Calculated properties

r²SCAN predicts that a neutral nitrogen vacancy in WZr15O9N16 (R3) (N-rich conditions) has an E_f of 1.54 eV.
r²SCAN predicts that Ta2CrBa2KO9 (P-3m1) has a calculated density of 7.43 g/cm3, an energy relative to competing phases of 6 meV atom⁻¹ and an atomisation energy per atom of 6.38 eV/atom.
r2SCAN+rVV10 predicts that CaCdTe2 (Pna21) has a calculated density of 5.60 g/cm3, an energy relative to competing phases of 97 meV atom⁻¹ and an atomisation energy per atom of 3.26 eV/atom.
r²SCAN predicts that BeZnO2 (P41212) has a total magnetic moment per atom of 0.00 μ_B/atom.
HSE gives Ga2SiSe (Pna21) a formation energy from the elements of -0.29 eV/atom.
r2SCAN+rVV10 gives the (1 0 0) face of ordered In0.25Al0.75Sb (Pmn21) a surface energy per unit area of 0.63 J/m^2.
r2SCAN+rVV10 gives In6AsP5 (C222) a calculated density of 4.91 g/cm3, an energy relative to competing phases of 2 meV atom⁻¹ and an atomisation energy per atom of 3.41 eV/atom.
r²SCAN gives Ta3Sc6C8 (P-31m) a V/N of 12.8 Å^3/atom.
HSE gives AlN (Fm-3m) a calculated minimum direct energy gap of 7.26 eV. Experimentally, AlN (F-43m) has a smallest direct gap of 5.93 eV (film, spectroscopic ellipsometry).
r²SCAN gives Au2PdNi3 (C2/m) a G of 43 GPa and a modulus of elasticity in tension of 119 GPa.
a learned potential, on a structure that the potential relaxed and DFT didn't gives Ca13Ge7 (Pm-3n) an equilibrium volume V_0 from ML force field relaxation only (no DFT relaxation) of 31.87 Å^3/atom, a MLIP formation energy (MLIP-relaxed structure, no DFT relaxation) of -0.037 eV/atom and a MLIP energy above competing phases (MLIP-relaxed structure, no DFT relaxation) of 616 meV atom⁻¹.
r²SCAN predicts that Bi4Ca12K3Se3Br9 (Pm-3n) has a V/N of 31.6 Å^3/atom.
r2SCAN+rVV10 predicts that ordered Cs0.5K1.5SiAs2 (Pmma) has a calculated density of 3.01 g/cm3, an energy relative to competing phases of 119 meV atom⁻¹ and an atomisation energy per atom of 3.02 eV/atom.
r²SCAN predicts that the (01-12) face of Ni3CoSi6P2 (R-3m) (ISPIN = 1) has a surface energy per unit area of 0.98 J/m^2.
r2SCAN+U gives V4NiMg3P16O48 (P2) (remark: the magnetic order is undecided) a total magnetic moment per atom of 0.14 μ_B/atom.
r2SCAN+U predicts that Mo6Ca3Na7O25 (P-6) has a calculated band gap of 2.09 eV.
HSE predicts that ordered CsLaTa1.5Nb0.5O7 (Cm) has a calculated electronic band gap E_g with SOC included of 3.50 eV.
GGA-PBEsol predicts that the (1 1 -2) face of In2Tl2AuPt3BaK (Pm) has a surface energy per unit area of 0.65 J/m^2.
r²SCAN gives Ir2AgAs2Cl (I4/mmm) a total magnetic moment per atom of 0.00 μ_B/atom.
r2SCAN+U gives Mg13Mn17O48 (P-1) a maximum on-site magnetic moment of 2.64 Bohr magnetons, a magnetization of 0.72 T and a magnetic energy difference ΔE = E_other − E_FM (lowest-energy other order) of 3 meV per magnetic atom.
r2SCAN+rVV10 gives Bi17GdTe17Se18S (Cm) a V/N of 32.2 Å^3/atom.
r²SCAN predicts that ordered Rb0.4K0.6ReO4 (I-4) has a calculated density of 4.82 g/cm3 and an atomisation energy per atom of 5.34 eV/atom.
HSE predicts that Ti3Mg2Se8 (P213) has a calculated band gap of 1.18 eV.
r²SCAN gives the (1 1 0) face of ordered Sn0.025Ge0.625Si0.35 (P-4) an ionisation energy of 4.88 eV.
r2SCAN, against HSE06's band edges gives an interstitial chlorine atom in Lu2Ge2O7 (lutetium pyrogermanate) (P21) a donor ionisation energy (E_C − E_D) of 2.84 eV, a deepest defect level measured from the nearest band edge of 1.63 eV and an energy of the defect's acceptor level (E_VBM = 0) of 1.63 eV.
r²SCAN predicts that Al14Cu14TeS27 (Pm) (ISPIN = 1) has a calculated band gap of 1.10 eV.
r²SCAN gives Y2CdWO7 (Cmcm) a formation energy from the elements of -2.88 eV/atom.
r2SCAN+rVV10 predicts that W7MnSe15Br (Cm) has a calculated density of 8.63 g/cm3, an energy relative to competing phases of 106 meV atom⁻¹ and an atomisation energy per atom of 4.89 eV/atom.
r2SCAN+rVV10 gives the (001) surface of Pr4O3I4 (Pmm2) a surface energy per unit area of 0.14 J/m^2.
r²SCAN gives ordered CsIn0.5Ga0.5Se2 (C2) a total magnetic moment per atom of 0.00 μ_B/atom.
r2SCAN+rVV10 predicts that In2Zn2Te5 (C2) has a calculated density of 5.70 g/cm3, an energy relative to competing phases of 14 meV atom⁻¹ and an atomisation energy per atom of 2.83 eV/atom.
r²SCAN predicts that InZnMg2LiO5 (Cm) has a calculated density of 5.30 g/cm3 and an energy relative to competing phases of 36 meV atom⁻¹.